First-principles data

Q: What does DFT (PBE) give for MgCo$_{2}$O$_{3}$ [#156] (remark: not the ground state)?
A: The density is 4.463 g/cm³, the mean distance to the nearest neighbour is 1.962 Å, the lattice constant a is 3.240 Å, the lattice constant c is 7.783 Å and the mean distance from the Co site to its 4 nearest neighbours is 1.968 Å.

Q: What does PBE+D3(BJ) give for TaMoS3Se [P3m1]?
A: The density is 6.720 g/cm³, the mean distance to the nearest neighbour is 2.454 Å, the lattice constant a is 3.258 Å, the lattice constant c is 12.15 Å and the mean distance from the Ta site to its 6 nearest neighbours is 2.457 Å.

Task: estimate the DFT (PBE) result for Ta2CSi [Pmm2].
Answer: density 11.43 g/cm³, mean distance to the nearest neighbour 2.365 Å, lattice constant a 2.912 Å, lattice constant b 3.075 Å, lattice constant c 6.520 Å and mean distance from the Ta site to its first shell of neighbours 2.248 Å

Q: What does DFT (PBEsol) give for C40 vanadium disilicide [#180]?
A: The density is 4.726 g/cm³, the mean distance to the nearest neighbour is 2.479 Å, the lattice constant a is 4.535 Å, the lattice constant c is 6.339 Å and the shortest distance from V to another atom is 2.493 Å.
In experiments on it, the density is 4.7 g/cm³ (hexagonal) and a = 4.562 Å (hexagonal).

Task: estimate the DFT (r2SCAN) result for Mg4Se3Te [P3m1].
Answer: density 3.430 g/cm³, mean distance to the nearest neighbour 2.596 Å, lattice constant a 4.304 Å, lattice constant c 13.94 Å and mean distance from the Mg site to its 4 nearest neighbours 2.631 Å

Task: estimate the DFT (r2SCAN) result for Li$_{2}$PdO$_{2}$ [#71].
Answer: density 4.909 g/cm³, mean distance to the nearest neighbour 1.950 Å, lattice constant a 2.991 Å, lattice constant b 3.742 Å, lattice constant c 9.205 Å and mean distance from the Pd site to its 4 nearest neighbours 2.041 Å
As measured, it has a density of 4.85 g/cm³ (Li2CuO2 type, single crystal, X-ray density, single-crystal X-ray diffraction) and a = 2.975, b = 3.74, c = 9.354 Å (diffraction, on the paper's own axes).

Q: What does DFT (r2SCAN) give for In$_{2}$BN$_{3}$ [#186]?
A: The density is 6.289 g/cm³, the mean distance to the nearest neighbour is 1.859 Å, the lattice constant a is 3.266 Å, the lattice constant c is 16.15 Å and the mean distance from the In site to its 4 nearest neighbours is 2.105 Å.

Task: estimate the DFT (PBEsol) result for strontium titanate [#38].
Answer: density 5.144 g/cm³, mean distance to the nearest neighbour 2.071 Å, lattice constant a 3.893 Å, lattice constant b 5.514 Å, lattice constant c 5.519 Å and mean distance from the Sr site to its 12 nearest neighbours 2.757 Å
In the lab, SrTiO3 (Pm-3m) shows a density of 5.13 g/cm³ (specific gravity).

Task: estimate the DFT (PBEsol) result for Ta3CN2 [Imm2] (Imm2 order with 33% unlike pairs).
Answer: density 14.87 g/cm³, mean distance to the nearest neighbour 2.219 Å, lattice constant a 2.959 Å, lattice constant b 5.723 Å and lattice constant c 15.38 Å

Task: estimate the DFT (PBEsol) result for Co2Pd [P4/mmm].
Answer: density 8.132 g/cm³, mean distance to the nearest neighbour 2.471 Å, lattice constant a 4.217 Å, lattice constant c 2.576 Å and mean distance from the Pd site to its 10 nearest neighbours 2.492 Å

Q: What does DFT-LDA give for 3C-SiC [F-43m]?
A: The density is 3.258 g/cm³, the mean distance to the nearest neighbour is 1.879 Å, the lattice constant a is 4.340 Å and the shortest distance from Si to another atom is 1.879 Å.
In the lab, it shows a density of 3.21 g/cm³ (3C) and a = 4.35 Å (fcc).

Task: estimate the DFT (PBE) result for Mg$_{2}$Zn$_{2}$Se$_{3}$Te [#156].
Answer: density 4.203 g/cm³, mean distance to the nearest neighbour 2.563 Å, lattice constant a 4.219 Å, lattice constant c 13.94 Å and mean distance from the Zn site to its 4 nearest neighbours 2.558 Å

Q: What does DFT (PBEsol) give for Zn$_{2}$AgBiO$_{4}$ [#26]?
A: The density is 7.871 g/cm³, the mean distance to the nearest neighbour is 2.051 Å, the lattice constant a is 3.061 Å, the lattice constant b is 11.44 Å, the lattice constant c is 6.164 Å and the mean distance from the Zn site to its 5 nearest neighbours is 2.056 Å.

Task: estimate the PBE+D3(BJ) result for NbSbCl [#156].
Answer: density 6.446 g/cm³, mean distance to the nearest neighbour 2.655 Å, lattice constant a 3.166 Å, lattice constant c 7.425 Å and mean distance from the Sb site to its 3 nearest neighbours 2.963 Å

Q: What does DFT (PBEsol) give for AuLi$_{4}$ [#166]?
A: The density is 4.278 g/cm³, the mean distance to the nearest neighbour is 2.782 Å, the lattice constant a is 2.919 Å, the lattice constant c is 35.46 Å and the mean distance from the Li site to its 12 nearest neighbours is 2.940 Å.

Task: estimate the DFT (PBEsol) result for cubic barium bismuthate [#225].
Answer: density 7.876 g/cm³, mean distance to the nearest neighbour 2.332 Å, lattice constant a 8.729 Å and shortest distance from Bi to another atom 2.131 Å
As measured, it has a = 8.776 Å (diffraction). As measured, BaBiO3 (orthorhombic) has a density of 7.88 g/cm³.

Task: estimate the DFT (r2SCAN) result for A15 Mo3Al [Pm-3n] (+2.4% biaxial strain in the (001) plane).
Answer: density 8.326 g/cm³, mean distance to the nearest neighbour 2.562 Å, shortest distance from Al to its first shell of neighbours 2.755 Å, longest distance from Al to its first shell of neighbours 2.831 Å and strain normal to the (001) plane -1.273 %
In experiments on unstrained Mo3Al (Pm-3n), the density is 8.619 g/cm³ (X-ray).

Task: estimate the DFT (PBEsol) result for Pd [Fd-3m].
Answer: density 11.50 g/cm³, mean distance to the nearest neighbour 2.681 Å, lattice constant a 7.171 Å and mean distance from the Pd site to its first shell of neighbours 2.804 Å
As measured, Pd (phase not stated) has a density of 12.1 g/cm³ (100 K).

Task: estimate the DFT (PBEsol) result for CdAl [#166].
Answer: density 6.097 g/cm³, mean distance to the nearest neighbour 2.948 Å, lattice constant a 2.948 Å, lattice constant c 15.13 Å and shortest distance from Cd to another atom 2.948 Å

Q: What does rVV10 give for InSc5N5Sb [P3m1]?
A: The density is 4.328 g/cm³, the mean distance to the nearest neighbour is 2.172 Å, the lattice constant a is 3.556 Å, the lattice constant c is 18.62 Å and the mean distance from the Sc site to its first shell of neighbours is 2.113 Å.

Task: estimate the PBE+D3(BJ) result for WSSe [P-6m2].
Answer: density 8.783 g/cm³, mean distance to the nearest neighbour 2.462 Å, lattice constant a 3.214 Å, lattice constant c 24.93 Å and mean distance from the W site to its 6 nearest neighbours 2.471 Å

Task: estimate the DFT (PBEsol) result for aluminum niobate [#4].
Answer: density 5.208 g/cm³, mean distance to the nearest neighbour 1.902 Å, lattice constant a 4.890 Å, lattice constant b 4.722 Å, lattice constant c 5.119 Å and β of the conventional cell 97.28 °

Q: What does r2SCAN+D3(BJ) give for Ag2TeO3 [Pma2]?
A: The density is 7.442 g/cm³, the mean distance to the nearest neighbour is 2.081 Å, the lattice constant a is 10.36 Å, the lattice constant b is 5.242 Å, the lattice constant c is 3.215 Å and the mean distance from the Ag site to its first shell of neighbours is 2.247 Å.

Q: What does DFT (r2SCAN) give for rock-salt LaTe [Fm-3m] (+1.5% biaxial strain in the (110) plane)?
A: The density is 6.370 g/cm³, the mean distance to the nearest neighbour is 3.248 Å, the shortest distance from Te to its first shell of neighbours is 3.248 Å, the longest distance from Te to its first shell of neighbours is 3.294 Å and the strain normal to the (110) plane is -1.380 %.
Measurements on unstrained LaTe (cubic, Fm-3m) find a density of 6.68 g/cm³ (theoretical density).